{"formula": "Ir1 Zr4", "sg": "I4/m", "case": "compare: mixture", "xc": "DFT-LDA", "volume in LDA [Å³ per atom]": 19.52, "formation energy in LDA [eV per atom]": -0.383}
{"formula": "Ca2 Ir2 Si1", "sg": "C2/c", "case": "compare: elements", "xc": "DFT-LDA", "volume in LDA [Å³ per atom]": 19.26, "formation energy in LDA [eV per atom]": -0.763, "measured": "volume 20.21 Å³/atom (diffraction)"}
{"formula": "Ni6AlSn", "sg": "P4/mmm", "case": "compare: elements", "xc": "DFT-LDA", "volume in LDA [Å³ per atom]": 11.29, "formation energy in LDA [eV per atom]": -0.338, "largest moment on an atom in LDA [μB]": 0.00}
{"formula": "Al3 Tc1 Th2", "sg": "P6₃/mmc", "case": "compare: mixture", "xc": "DFT-LDA", "volume in LDA [Å³ per atom]": 19.60, "formation energy in LDA [eV per atom]": -0.423}
{"formula": "NaCl-type ThS", "case": "compare: mixture", "xc": "DFT-LDA", "volume in LDA [Å³ per atom]": 22.28, "formation energy in LDA [eV per atom]": -2.014, "measured": "volume 22.80 Å³/atom (diffraction), formation enthalpy -94.5 kcal/mol (single crystal, 298 K)"}
{"formula": "HfCo2B2", "sg": "I4/mmm", "case": "compare: mixture", "xc": "DFT-LDA", "volume in LDA [Å³ per atom]": 9.65, "formation energy in LDA [eV per atom]": -0.785}
{"formula": "Ag6 Al1 Zn1", "sg": "P6̄m2", "case": "compare: mixture", "xc": "DFT-LDA", "volume in LDA [Å³ per atom]": 15.49, "formation energy in LDA [eV per atom]": -0.078}
{"formula": "cubic perovskite KPaO₃", "case": "compare: elements", "xc": "DFT-LDA", "volume in LDA [Å³ per atom]": 15.96, "formation energy in LDA [eV per atom]": -3.395}
{"formula": "Zr2CS MAX phase", "sg": "P63/mmc", "case": "compare: mixture", "xc": "DFT-LDA", "volume in LDA [Å³ per atom]": 14.75, "formation energy in LDA [eV per atom]": -1.526, "measured": "volume 15.12 Å³/atom (diffraction)"}
{"formula": "Ag7 Na6", "sg": "R3̄m", "case": "compare: mixture", "xc": "DFT-LDA", "volume in LDA [Å³ per atom]": 20.13, "formation energy in LDA [eV per atom]": -0.044}
{"formula": "güggenite (Cu₂MgO₃)", "case": "compare: mixture", "xc": "DFT-LDA", "volume in LDA [Å³ per atom]": 9.54, "formation energy in LDA [eV per atom]": -1.494, "largest moment on an atom in LDA [μB]": 0.24, "measured": "volume 9.94 Å³/atom (diffraction)"}
{"formula": "As4 Eu1 Sr2", "sg": "Fdd2", "case": "compare: elements", "xc": "DFT-LDA", "volume in LDA [Å³ per atom]": 25.67, "formation energy in LDA [eV per atom]": -1.031, "largest moment on an atom in LDA [μB]": 6.66}
{"formula": "Rh5 Y1", "sg": "P6/mmm", "case": "compare: mixture", "xc": "DFT-LDA", "volume in LDA [Å³ per atom]": 15.97, "formation energy in LDA [eV per atom]": -0.263, "measured": "volume 16.38 Å³/atom (diffraction)"}
{"formula": "Ta₄AlC₃ MAX phase", "case": "compare: mixture", "xc": "DFT-LDA", "volume in LDA [Å³ per atom]": 12.37, "formation energy in LDA [eV per atom]": -0.661, "measured": "volume 12.64 Å³/atom (293 K, diffraction)"}
{"formula": "Au1 Rh2 Y2", "sg": "Cmmm", "case": "compare: elements", "xc": "DFT-LDA", "volume in LDA [Å³ per atom]": 19.68, "formation energy in LDA [eV per atom]": -0.741}
{"formula": "P2 Ti1", "sg": "Pnma", "case": "compare: mixture", "xc": "DFT-LDA", "volume in LDA [Å³ per atom]": 13.45, "formation energy in LDA [eV per atom]": -0.987}
{"formula": "As1 Ni1 Ti1", "sg": "Pnma", "case": "compare: elements", "xc": "DFT-LDA", "volume in LDA [Å³ per atom]": 12.99, "formation energy in LDA [eV per atom]": -0.877}